Calculated properties

Q: What does optB88-vdW give for NiCu7 in Fm-3m, no. 225?
A: The density of states within about 0.4 eV of the Fermi level is 0.367 states/eV per atom.

Q: What does PBEsol give for As6WO12 in R-3, no. 148?
A: The formation energy is -1.5 eV per atom.

Q: What does r²SCAN give for Sc4Si5Ge3 in Cm, no. 8?
A: The calculated band gap is 0.0 eV.

Q: What does N12 give for Fe7Ni in I4/mmm?
A: The density of states within about 0.2 eV of the Fermi level is 1.205 states/eV per atom, the spin polarisation near the Fermi level is -13.17 % and the largest spin moment on one atom is 2.430 μB.

Q: What does PBEsol give for Ti2MoRh in Fm-3m?
A: The formation energy is -0.5 eV per atom.

Task: estimate the r²SCAN result for AlRu2Nb in P4/mmm, no. 123 (67% unlike-species pairs, P4/mmm ordering).
Answer: density 9.190 g/cm³ and mean distance to the nearest neighbour 2.664 Å

Q: What does HLE17 give for Hg3PbSeTe3 in Pmm2, no. 25?
A: The electron effective mass is 0.40 electron masses.

Q: What does HSEsol give for Rh2Pu in Fd-3m, no. 227?
A: The volume is 17 Å³ per atom.
In the lab, Rh2Pu (Fd-3m) shows a volume of 17.49 Å³/atom (diffraction).

Q: What does GW (G0W0 from HSE06) give for SrPb2Te3 in Immm (on the lattice of SrSn2Te3)?
A: The calculated smallest direct gap is 1.876 eV.

Task: estimate the rVV10 result for C4Br6 in C2/m, no. 12.
Answer: lowest optical phonon at the zone centre (negative if imaginary) -26.13 cm⁻¹

Task: estimate the r²SCAN result for HfZr4C4 in I4/m, no. 87.
Answer: formation energy -1.0 eV per atom

Q: What does r²SCAN+D3(BJ) give for TiBrI2 in Ama2, no. 40 (uniaxially strained by +1% along [010])?
A: The lattice constant a is 6.503 Å, the lattice constant b is 7.101 Å, the lattice constant c is 11.98 Å, the density is 4.580 g/cm³, the mean distance to the nearest neighbour is 2.688 Å and the shortest distance from I to its first shell of neighbours is 2.782 Å.

Task: estimate the SCAN result for InGaSbAs in Pm (remark: doubtful: it includes the strain energy of another functional's geometry).
Answer: formation energy -0.2 eV per atom

Q: What does r²SCAN give for Pb2ScNaO6 in R3, no. 146 (remark: doubtful)?
A: The hole mass (harmonic mean over directions) is 3.192 m_e.

Q: What does MACE-MPA-0 (machine-learned potential) give for TiMo2 in Fd-3m?
A: The formation energy is 0.0 eV per atom.

Q: What does PBEsol+DMFT give for MoCr4Al in F-43m (+1.5% uniaxial strain along [110], other dimensions held)?
A: The largest lasting moment of a d shell in the paramagnet is 0.165 μB, the largest instantaneous moment of a d shell is 1.951 μB and the mass enhancement of the quasiparticles is 1.232.

Task: estimate the rev-vdW-DF2 result for WMo3O12 in Cm, no. 8 ((001) plane strained biaxially by +3%) (remark: doubtful).
Answer: electron effective mass 1.27 electron masses

Q: What does r²SCAN give for Bi3Hg4Cs in P4/mmm, no. 123?
A: The density is 9.589 g/cm³, the mean distance to the nearest neighbour is 3.176 Å, the lattice constant a is 5.678 Å, the lattice constant c is 8.390 Å and the mean distance from the Hg site to its 9 nearest neighbours is 3.493 Å.

Task: estimate the SevenNet-l3i5+D3(BJ) (machine-learned potential) result for ZrHf3S8 in R-3m, no. 166 (uniaxially strained by +2.4% along [1-100]).
Answer: energy relative to the unstrained cell 4.467 meV/atom and uniaxial stress, positive in tension 2.698 GPa

Task: estimate the PBEsol result for LuNiZn4 in F-43m (on the lattice of LuRuZn4).
Answer: density of states within about 0.2 eV of the Fermi level 0.608 states/eV per atom

Task: estimate the PBEsol+DMFT result for CrGa in Fd-3m (on the lattice of CrAl).
Answer: largest lasting moment of a d shell in the paramagnet 0.642 μB, largest instantaneous moment of a d shell 2.252 μB and mass enhancement of the quasiparticles 1.674

Task: estimate the r²SCAN result for AlNb2TiC2 in P6_3/mmc, no. 194.
Answer: density of states within about 0.4 eV of the Fermi level 0.290 states/eV per atom, shear modulus (Hill average) 138.8 GPa, Young's modulus (Hill average) 338.6 GPa, elastic constant C11 380.6 GPa, elastic constant C12 106.0 GPa and elastic constant C13 123.5 GPa

Q: What does LDA give for PdPtCoFe in Pmmm, no. 47 (at the lattice parameters of FeCoPtNi)?
A: The magnetic moment is 1.3 μB per atom.

Q: What does PBEsol give for Pt3ZnPbSb in Cm?
A: The formation energy is -0.3 eV per atom.

Task: estimate the r²SCAN result for Sn5Ge2Si3 in R3m, no. 160.
Answer: volume 28 Å³ per atom

Task: estimate the r²SCAN result for Ni2In-type FeMnGe (uniaxially strained by +3% along [1-100]).
Answer: volume 13 Å³ per atom

Q: What does r²SCAN give for InIrSr2O6 in C2/m, no. 12 ((001) plane strained biaxially by +0.75%)?
A: The volume is 13 Å³ per atom.

Task: estimate the DSH result for C30H12O4 in P-1, no. 2 (at a pressure of 4 GPa).
Answer: calculated band gap 2.1 eV
In experiments on C30H12O4 (P-1), the optical gap is 2.2 eV (film, UV-vis absorption onset).

Task: estimate the PBEsol result for SnC9Si2 in P-4m2, no. 115 (uniaxially strained by +2.4% along [110]).
Answer: density of states within about 0.4 eV of the Fermi level 0.071 states/eV per atom, energy relative to the unstrained cell 5.325 meV/atom and uniaxial stress, positive in tension 8.731 GPa

Q: What does r²SCAN give for Mo2V4ZrHfC6 in Pm, no. 6?
A: The volume is 11 Å³ per atom.

Q: What does MS1 give for GaFe2C in P6_3/mmc, no. 194 (remark: not the ground state)?
A: The magnetic moment is 0.7 μB per atom.

Q: What does BLYP give for stannite-type ZnCu2GeSe4 (+3% [110] uniaxial strain, lateral dimensions fixed)?
A: The calculated band gap is 0.0 eV.
Experimentally, unstrained ZnCu2GeSe4 (phase not stated) has a band gap of 1.63 eV (direct).